First-principles data

| Crystal | Symmetry | Case | lab value | Theory | Result |
|---|---|---|---|---|---|
| V5Ge (001) surface | Cmmm | - | - | DFT (r2SCAN) | surface energy 2.56 J/m² |
| KTaO3 | Pm-3m | - | band gap 3.5 eV (n-type) | hybrid DFT (HSE06) | calculated band gap 3.59 eV |
| TlLaP2S6 | P21/c | - | - | a calculation of Ce³⁺'s light (r²SCAN+U ΔSCF and a learned potential's force constants) | width of each of Ce³⁺'s two emission bands at 300 K 295 meV |
| Ta5Ga2C3 | R-3m | (01-12) surface | - | DFT (r2SCAN) | adsorption energy of O by r2SCAN -1.731 eV |
| ScIrSb | F-43m | - | - | DFT (r2SCAN) | density 9.49 g/cm³; energy above competing phases -81 meV/atom; cohesive energy 5.52 eV/atom; states at Fermi level 0.82 per eV per atom |
| CaZn2Al2 | I4/mmm | - | - | DFT (r2SCAN) | volume 19.0 Å³ per atom |
| BaAu2Zn3 | C2/m | interstitial F | - | DFT (r2SCAN) | binding energy of one added F atom 4.91 eV; volume that one added F atom takes up 10.5 Å³; change of the cell's net moment with one F atom added 0.00 μB |
| KInTe2 | I4/mcm | - | - | r²SCAN+rVV10 | mean surface energy of the equilibrium shape 0.36 J/m²; share of the equilibrium shape on its main form of face 40 %; flatness of the equilibrium shape 1; elongation of the equilibrium shape 1.74; sphericity of the equilibrium shape 0.92; formation energy of a 5 nm particle -0.784 eV per atom |